Calculated properties

[r2SCAN] CdCl₆CsSc [P312, trigonal]: volume = 33.7 Å³/atom
[PBEsol] C₂InPbTa₄ [Amm2, orthorhombic]: volume = 15.7 Å³/atom
[PBEsol] Cu₃LiTe₄Ti [P4̄3m, cubic]: volume = 24.2 Å³/atom
[MACE-MPA-0+D3(BJ) (machine-learned potential)] La3SbO3 [C2/m]: volume = 21.5 Å³/atom; vs experiment: volume = 22.02 Å³/atom (293 K, diffraction)
[HSE06] BiI₆InRb₂ [Fm3̄m, cubic]: volume = 49.8 Å³/atom
[r2SCAN] Ce₂CuInPt [Pmc2₁, orthorhombic]: volume = 22.6 Å³/atom
[HSE06+D3] HgSe [Pnma]: volume = 29.1 Å³/atom; vs experiment: HgSe (F-43m): volume = 28.15 Å³/atom (diffraction)
[HSE06] As₄BrCa₈ClI₂ [P2/m, monoclinic]: volume = 29.6 Å³/atom
[r²SCAN+D3(BJ)] BrCl₃I₈Zr₄ [Cm, monoclinic]: volume = 36.2 Å³/atom
[r2SCAN] Pt5Au [P4/mmm]: volume = 15.6 Å³/atom
[vdW-DF-C09] In₃O₄Ta [Imm2, orthorhombic] (remark: doubtful: it relaxed to a cell whose proportions differ from the given one's by over 8%): volume = 19.2 Å³/atom
[PBEsol] Al₂Cu₃Pd₄ [P3̄m1, trigonal]: volume = 13.2 Å³/atom
[SevenNet-l3i5 (machine-learned potential)] BaFe₂Se₄ [I4/m, tetragonal] (remark: not the ground state): volume = 24.1 Å³/atom
[EAM (force field)] D0a Cu₃Ti: volume = 13.3 Å³/atom
[r2SCAN] CoGe [R3̄m, rhombohedral]: volume = 12.1 Å³/atom
[PBEsol] Mg3CdGe2 [Pn-3m]: volume = 21.7 Å³/atom